akimotoite (magnesium metasilicate) / BEEF-vdW / elastic constant C33 337 GPa / elastic constant C44 93.5 GPa / elastic constant C66 144 GPa; vs expt.: C33 382 GPa (ilmenite structure, 298 K), C44 106 GPa (ilmenite structure, 298 K), C66 152 GPa (ilmenite, single crystal)
AuTeI [P2_1/c, no. 14], on the r2SCAN+rVV10 structure / G₀W₀@HSE06 / calculated band gap 1.7 eV; vs expt.: optical gap 0.9 eV (approximate value, spectral reflectance)
KGaSnSe4 [I222] / HSE06+D3 / volume 29 Å³ per atom
manganese(II) aluminate spinel / r2SCANh / spin moment of Mn 3.99 μB; vs expt.: ordered moment 3.91 μB (cubic, for Mn, 4.2 K)
alpha-samarium metal [R-3m, no. 166] / MS2 / lattice constant a 3.587 Å / lattice constant c 25.853 Å; vs expt.: a = 3.626, c = 26.18 Å (Sm type, rhombohedral, 298 K, hexagonal axes)
matlockite-type lead bromide fluoride / revPBE (remark: it relaxed far from the starting structure) / volume 32 Å³ per atom; vs expt.: volume 22.10 Å³/atom (diffraction)
rock salt thorium(IV) carbide [Fm-3m, no. 225] / HSE06, corrected for spin-orbit coupling / formation energy -0.4 eV per atom; vs expt.: formation enthalpy -123.8 kJ/mol (face-centred cubic, 298 K)
Cs3Cu2I5 [Pnma] / rev-vdW-DF2 / lattice constant a 10.117 Å / lattice constant b 11.589 Å / lattice constant c 14.184 Å; vs expt.: a = 10.147, b = 11.675, c = 14.386 Å (diffraction, on the paper's own axes)
PrPt [Pnma, no. 62] / vdW-DF2 / lattice constant a 7.682 Å / lattice constant b 4.751 Å / lattice constant c 5.966 Å
defect chalcopyrite zinc gallium sulfide / PBE+D3 / lattice constant a 5.268 Å / lattice constant c 10.362 Å; vs expt.: a = 5.274, c = 10.44 Å (defect chalcopyrite, 298 K, structure assignment uncertain)
MgB4 (magnesium tetraboride) [Pnma, no. 62] / r2SCAN+rVV10 / cohesive energy 5.58 eV per atom
Rb2CO3 [P21/c] / r2SCANh / volume 18 Å³ per atom; vs expt.: volume 17.97 Å³/atom (diffraction)
marokite (CaMn2O4) / SCAN / calculated band gap 2.1 eV
SrCd2Sb2 [P-3m1, no. 164] / revPBE / formation energy -0.5 eV per atom
cubic iron monogermanide / revPBE / magnetic moment 0.5 μB per atom; vs expt.: saturation moment per atom 0.5 μB (cubic B20)
Pt2B [P6_3/mmc, no. 194] / HSE06 hybrid DFT / lattice constant a 2.911 Å / lattice constant c 10.345 Å
Ba2ZnV2O8 [P21/c], on the r2SCAN structure / r2SCAN with its own U and V / calculated band gap 4.8 eV
beta-AgI [P63mc] / HSE06, corrected for spin-orbit coupling / calculated band gap 2.3 eV; vs expt.: band gap 2.8 eV (wurtzite, 300 K)
monoclinic strontium chromate(VI), on the r2SCAN structure / PBE0 / calculated band gap 5.0 eV; vs expt.: optical gap 2.45 eV (taken as an indirect gap, at an unstated temperature, by optical absorption, on a single crystal)
B2 nickel monoaluminide [Pm-3m, no. 221] / OFR2 / elastic constant C33 224 GPa / elastic constant C44 130 GPa / elastic constant C66 130 GPa; vs expt.: C44 116.8 GPa (single crystal)
Cd4As2Br3 [Pa-3, no. 205] / BLYP / formation energy -0.6 eV per atom
Mn2SiO4 [Pnma] / AM05 / spin moment of Mn 4.09 μB; vs expt.: ordered moment 5 μB (orthorhombic, for Mn, 4.2 K)
alpha-Zn3P2 [P42/nmc] / B3LYP / lattice constant a 8.240 Å / lattice constant c 11.679 Å; vs expt.: a = 8.097, c = 11.45 Å (tetragonal)
rock salt barium monoselenide [Fm-3m, no. 225] / HSE06 hybrid DFT / bulk modulus 38 GPa; vs expt.: bulk modulus 36 GPa (NaCl type, mean cation polyhedral modulus, equals crystal's by symmetry)
spinel ZnCr2S4 [Fd-3m] / SCAN / isotropic shear modulus 48.0 GPa / isotropic Young's modulus 124 GPa / isotropic Poisson's ratio 0.291 / elastic constant C11 148 GPa / elastic constant C12 74.1 GPa / elastic constant C13 74.1 GPa
tetragonal Mn2B [I4/mcm] / BLYP / lattice constant a 5.118 Å / lattice constant c 4.228 Å; vs expt.: a = 5.148, c = 4.208 Å (CuAl2 type, X-ray diffraction)
cubic barium metastannate, on the r2SCAN+D4 structure / r2SCAN meta-GGA / electronic permittivity 4.33; vs expt.: electronic permittivity 3.3 (single crystal, 298 K, flux-grown)
rhombohedral dibismuth tritelluride / r2SCAN0 / formation energy -0.3 eV per atom; vs expt.: formation enthalpy -77.4 kJ/mol (298 K)
K3NaSn3Se8 [P4/nbm, no. 125], on the r2SCAN+rVV10 structure / DD-RSH-CAM with spin-orbit coupling / calculated least direct gap 2.94 eV
HgCl (mercury monochloride) [I4/mmm, no. 139] / PBE+D3 / highest phonon at Γ with LO-TO splitting 271 cm⁻¹
tetragonal iron hemiboride / BEEF-vdW / magnetic moment 1.3 μB per atom; vs expt.: saturation moment per atom 1.28 μB (Al2Cu type, bulk magnetic measurements)
SrGe2 (strontium digermanide) [P-3m1, no. 164] / DFT (PBE) / volume 26 Å³ per atom; vs expt.: volume 25.11 Å³/atom (diffraction)